At the r2SCAN+U level, monoclinic MnSnGeO<sub>5</sub> (C2/c) (remark: has imaginary modes; without LO-TO splitting) shows a maximum zone-center phonon frequency (no LO-TO splitting) of 836 cm⁻¹. According to DFT (r2SCAN), orthorhombic Sr<sub>2</sub>InAlS<sub>5</sub> (Cmc2<sub>1</sub>) (remark: without LO-TO splitting) has a maximum zone-center phonon frequency (no LO-TO splitting) of 509 cm⁻¹. According to DFT (r2SCAN), hexagonal ThPdIn (P-62m) (remark: without LO-TO splitting) has a maximum zone-center phonon frequency (no LO-TO splitting) of 176 cm⁻¹. At the r2SCAN+U level, monoclinic Sr<sub>5</sub>FeTi<sub>4</sub>O<sub>15</sub> (C2/m) (remark: has imaginary modes; without LO-TO splitting) shows a maximum zone-center phonon frequency (no LO-TO splitting) of 823 cm⁻¹. At the DFT (r2SCAN) level, tetragonal Ba<sub>2</sub>SeO<sub>5</sub> (I4mm) (remark: without LO-TO splitting) shows a maximum zone-center phonon frequency (no LO-TO splitting) of 809 cm⁻¹. According to r2SCAN+rVV10, beta-tin monoselenide (remark: has imaginary modes; without LO-TO splitting) has a maximum zone-center phonon frequency (no LO-TO splitting) of 170 cm⁻¹. According to DFT (r2SCAN), orthorhombic La<sub>2</sub>Zn<sub>2</sub>O<sub>5</sub> (Pnma) (remark: without LO-TO splitting) has a maximum zone-center phonon frequency (no LO-TO splitting) of 613 cm⁻¹. At the r2SCAN+rVV10 level, monoclinic Fe<sub>2</sub>TaTe<sub>3</sub> (P2<sub>1</sub>/m) (remark: without LO-TO splitting) shows a maximum zone-center phonon frequency (no LO-TO splitting) of 273 cm⁻¹. According to DFT (r2SCAN), CaLaIrO6 (P-31c) (remark: has imaginary modes; without LO-TO splitting) has a maximum zone-center phonon frequency (no LO-TO splitting) of 752 cm⁻¹. At the r2SCAN+U level, monoclinic Cu<sub>3</sub>TiO<sub>4</sub> (P2<sub>1</sub>/c) (remark: without LO-TO splitting) shows a maximum zone-center phonon frequency (no LO-TO splitting) of 745 cm⁻¹. At the DFT (r2SCAN) level, rhombohedral NaSr<sub>3</sub>Be<sub>3</sub>(BO<sub>3</sub>)<sub>3</sub>F<sub>4</sub> (R3m) (remark: without LO-TO splitting) shows a maximum zone-center phonon frequency (no LO-TO splitting) of 1346 cm⁻¹. At the DFT (r2SCAN) level, tetragonal Al<sub>2</sub>CrS<sub>4</sub> (I-4) (remark: without LO-TO splitting) shows a maximum zone-center phonon frequency (no LO-TO splitting) of 451 cm⁻¹. At the DFT (r2SCAN) level, orthorhombic CuMg<sub>14</sub>ZnO<sub>16</sub> (Pmmm) (remark: has imaginary modes; without LO-TO splitting) shows a maximum zone-center phonon frequency (no LO-TO splitting) of 626 cm⁻¹. At the r2SCAN+rVV10 level, tetragonal Mg<sub>2</sub>SnSiAs<sub>4</sub> (I-4) (remark: without LO-TO splitting) shows a maximum zone-center phonon frequency (no LO-TO splitting) of 384 cm⁻¹. According to r2SCAN+U, monoclinic MgMn<sub>2</sub>Ge<sub>4</sub>O<sub>12</sub> (C2) (remark: without LO-TO splitting) has a maximum zone-center phonon frequency (no LO-TO splitting) of 925 cm⁻¹. At the r2SCAN+U level, orthoferrite YFeO<sub>3</sub> (remark: without LO-TO splitting) shows a maximum zone-center phonon frequency (no LO-TO splitting) of 650 cm⁻¹. At the DFT (r2SCAN) level, Ca2BiInO6 (P21/c) (remark: without LO-TO splitting) shows a maximum zone-center phonon frequency (no LO-TO splitting) of 647 cm⁻¹. At the DFT (r2SCAN) level, rhombohedral Ba<sub>3</sub>SrIrO<sub>6</sub> (R-3c) (remark: without LO-TO splitting) shows a maximum zone-center phonon frequency (no LO-TO splitting) of 558 cm⁻¹. According to r2SCAN+rVV10, orthorhombic Hg<sub>3</sub>CdTe<sub>4</sub> (Pmn2<sub>1</sub>) (remark: without LO-TO splitting) has a maximum zone-center phonon frequency (no LO-TO splitting) of 152 cm⁻¹. According to DFT (r2SCAN), rhombohedral MgPtO<sub>3</sub> (R3c) (remark: without LO-TO splitting) has a maximum zone-center phonon frequency (no LO-TO splitting) of 644 cm⁻¹. According to DFT (r2SCAN), monoclinic InCr<sub>5</sub>Se<sub>8</sub> (Cm) (remark: has imaginary modes; without LO-TO splitting) has a maximum zone-center phonon frequency (no LO-TO splitting) of 297 cm⁻¹. According to r2SCAN+rVV10, MgGe2Te3 (Immm) (remark: has imaginary modes; without LO-TO splitting) has a maximum zone-center phonon frequency (no LO-TO splitting) of 191 cm⁻¹. At the DFT (r2SCAN) level, rhombohedral Co<sub>3</sub>Al<sub>3</sub>Si (R-3m) (remark: without LO-TO splitting) shows a maximum zone-center phonon frequency (no LO-TO splitting) of 446 cm⁻¹. According to r2SCAN+rVV10, EuCl2 (Pnma) (remark: without LO-TO splitting) has a maximum zone-center phonon frequency (no LO-TO splitting) of 227 cm⁻¹. At the DFT (r2SCAN) level, orthorhombic barium bismuth niobate (BaBi<sub>2</sub>Nb<sub>2</sub>O<sub>9</sub>) (Cmc2<sub>1</sub>) (remark: without LO-TO splitting) shows a maximum zone-center phonon frequency (no LO-TO splitting) of 879 cm⁻¹. According to DFT (r2SCAN), tetragonal Y<sub>2</sub>Pd<sub>2</sub>In (P4/mbm) (remark: without LO-TO splitting) has a maximum zone-center phonon frequency (no LO-TO splitting) of 179 cm⁻¹. According to r2SCAN+rVV10, Hg3Se2Cl2 (I213) (remark: without LO-TO splitting) has a maximum zone-center phonon frequency (no LO-TO splitting) of 221 cm⁻¹. According to r2SCAN+U, monoclinic Sr<sub>7</sub>Mn<sub>4</sub>O<sub>13</sub> (P2<sub>1</sub>/c) (remark: without LO-TO splitting) has a maximum zone-center phonon frequency (no LO-TO splitting) of 754 cm⁻¹. In experiments on Rb2KInF6 (Fm-3m), the highest zone-centre phonon is 507 cm⁻¹ (Raman scattering). According to DFT (r2SCAN), tetragonal Rb<sub>2</sub>KInF<sub>6</sub> (I4/m) (remark: has imaginary modes; without LO-TO splitting) has a maximum zone-center phonon frequency (no LO-TO splitting) of 499 cm⁻¹. According to DFT (r2SCAN), cubic CaCu<sub>6</sub>O<sub>8</sub> (Fm-3m) (remark: without LO-TO splitting) has a maximum zone-center phonon frequency (no LO-TO splitting) of 578 cm⁻¹. As measured, BiFeO3 (rhombohedral R3c) has a highest zone-centre phonon of 525 cm⁻¹ (bulk sample, E mode, Raman spectroscopy). At the r2SCAN+U level, monoclinic BFO (BiFeO<sub>3</sub>) (C2/c) (remark: without LO-TO splitting) shows a maximum zone-center phonon frequency (no LO-TO splitting) of 646 cm⁻¹. According to r2SCAN+rVV10, orthorhombic BaLaAgSe<sub>3</sub> (Cmcm) (remark: without LO-TO splitting) has a maximum zone-center phonon frequency (no LO-TO splitting) of 177 cm⁻¹.